## TcFeCo$_2$ [Cmcm]
PBEsol results
volume: 11 Å³ per atom

## TaNi$_9$Ga$_2$ [P4/mmm]
r2SCAN results
volume: 11 Å³ per atom

## CrAg [P4/mmm], no spin
r2SCAN results
volume: 14 Å³ per atom

## ScReMn2Fe6Ge2 [P3m1]
rVV10 results
volume: 13 Å³ per atom

## Sn$_2$TaO$_6$ [C2]
r2SCAN+rVV10 results
volume: 13 Å³ per atom

## AlHfBO5 [C2/m]
r2SCAN results
volume: 10 Å³ per atom

## CBi$_2$ [P4/mmm]
r2SCAN+rVV10 results
volume: 26 Å³ per atom

## AlAsO$_4$ [Cmmm]
r2SCAN+rVV10 results
volume: 9 Å³ per atom
expt.: AlAsO4 (P3121): volume = 13.68 Å³/atom (diffraction)

## BaMo$_2$O$_7$ [Cc]
r2SCAN results
volume: 15 Å³ per atom

## La$_2$ScNiPt$_2$C$_4$ [Pm]
r2SCAN results
volume: 16 Å³ per atom

## RbTlI$_2$Br$_2$ [Ama2]
HSE06 results
volume: 50 Å³ per atom

## CdC$_2$Br$_2$ [P$\bar{3}$m1]
vdW-DF-cx results
volume: 22 Å³ per atom

## MnCoGe [P6$_3$mc]
r2SCAN results
volume: 13 Å³ per atom

## CuSc$_2$S$_4$ [Fd$\bar{3}$m]
r2SCAN results
volume: 20 Å³ per atom

## AsTeBr [F-43m]
r2SCAN+rVV10 results
volume: 30 Å³ per atom

## Na$_2$BeO$_2$ [Ibam]
r2SCAN results
volume: 10 Å³ per atom
expt.: Na2BeO2 (P21): volume = 11.89 Å³/atom (diffraction)